Simulation summary

## Tl$_3$AsSe$_2$S (Cm, #8), +1.5% biaxial strain in the (001) plane
HSE06@PBE results
calculated E$_{gap}$: 0.75 eV

## chromium(III) oxide (R$\bar{3}$c, #167)
PBEsol+U results
atomic volume: 9.8 Å^3/atom
expt.: volume = 9.64 Å³/atom (diffraction)

## CoAg$_2$Al$_2$ (R$\bar{3}$m, #166), spins alternating (11-20) planes
DFT-PBE results
atomic volume: 15.2 Å^3/atom

## Al$_4$NAsSb$_2$ (R3m, #160)
MACE-MPA-0 (machine-learned potential) results
ΔE$_f$: -0.19 eV per atom

## ThOs$_2$B$_2$ (Fddd, #70), +1.5% biaxial strain in the (010) plane, other dimensions held
DFT-PBEsol results
remark: without LO-TO splitting
top zone-centre optical mode: 774 cm-1

## 3C-SiC (F-43m)
MEAM (force field) results
transverse elastic wave velocity in the polycrystal: 6.388 km s⁻¹
θ$_D$^el: 969.9 K
expt.: Debye temperature = 1200 K (3C, 300 K); SiC (phase not stated): transverse speed of sound = 7.27 km/s

## fluorite MgF2 (Fm-3m)
rev-vdW-DF2 results
remark: doubtful; without LO-TO splitting
top zone-centre optical mode: 388 cm-1
expt.: MgF2 (rutile, P42/mnm): highest zone-centre phonon = 511.2 cm⁻¹ (single crystal, 300 K, Raman spectroscopy)

## HfSi$_5$N$_8$ (Pm, #6)
PET-MAD-S 1.6 (machine-learned potential) results
atomic volume: 11.4 Å^3/atom

## AlBAs$_2$ (Pmm2, #25)
rev-vdW-DF2 results
remark: doubtful
lattice parameter b: 7.131 Å

## wurtzite BP (P63mc)
PET-MAD-S 1.6 (machine-learned potential) results
atomic volume: 11.7 Å^3/atom
expt.: BP (F-43m): volume = 11.68 Å³/atom (diffraction)

## W$_3$MoO$_{12}$ (Pmm2, #25), +3% uniaxial strain along [001], other dimensions held
HSE06@PBE results
calculated minimum direct energy gap: 1.993 eV

## L10 NiFe
rSCAN results
magnetization M: 1.73 Bohr magnetons per atom
expt.: Fe0.5Ni0.5 (alloy, Fm-3m): saturation moment per atom = 1.56 μB (single crystal, 300 K, disordered, volume magnetization)

## RbAgMnO$_3$ (Pna2$_1$, #33)
PBE+U results
magnetization M: 0.50 Bohr magnetons per atom

## BaSnCO (P3m1)
DFT (LDA) results
remark: doubtful: it includes the strain energy of another functional's geometry
ΔE$_f$: -0.69 eV per atom

## magnesium iodide, two-dimensional structure
DFT (r2SCAN) results
ionization potential (IP): 6.69 eV

## Li$_3$GaAs$_2$Mo$_2$O$_{14}$ (P$\bar{1}$, #2)
r2SCAN0 results
calculated minimum direct energy gap: 5.424 eV

## Hf3ZrNb2N6 (P3m1)
PET-OMat-S (machine-learned potential) results
isotropic shear modulus μ (Hill approximation): 124.8 GPa
aggregate Young's modulus Y (VRH): 321.5 GPa
stiffness matrix element C11: 411.5 GPa
stiffness matrix element C12: 159.2 GPa
stiffness matrix element C13: 194.3 GPa
stiffness matrix element C33: 359.6 GPa

## Mo$_4$Te$_7$S (Cm, #8), -3% biaxial strain in the (001) plane
HSE06@PBE results
calculated minimum direct energy gap: 1.175 eV

## In$_6$GaSb$_7$ (R3m, #160), -1.6% biaxial strain in the (0001) plane
DFT-PBE results
atomic volume: 34.8 Å^3/atom

## zirconium oxysulfide (P$\bar{4}$m2, #115)
DFT-PBEsol results
a-axis length: 3.709 Å
unit-cell edge length c: 8.256 Å
ρ$_{calc}$: 4.072 g/cm^3
mean NN distance: 2.200 Å
expt.: ZrOS (phase not stated): density = 4.87 g/cm³

## WC-type molybdenum phosphide, at 5 GPa
DFT-PBE results
density of states N(E) averaged over approximately E$_F$ ± 0.2 eV: 0.387 states/eV per atom
average Fermi velocity: 6.234 10⁵ m/s

## CoNi$_2$Si$_6$ (Immm, #71), -1% uniaxial strain along [010]
r2SCAN+rVV10 results
density of states N(E) averaged over approximately E$_F$ ± 0.2 eV: 0.127 states/eV per atom

## Cd$_2$ZnCl$_6$ (C2/m, #12)
DFT (LDA) results
atomic volume: 21.7 Å^3/atom

## hafnium titanate (P$\bar{3}$m1, #164)
HSEsol results
calculated minimum direct energy gap: 3.955 eV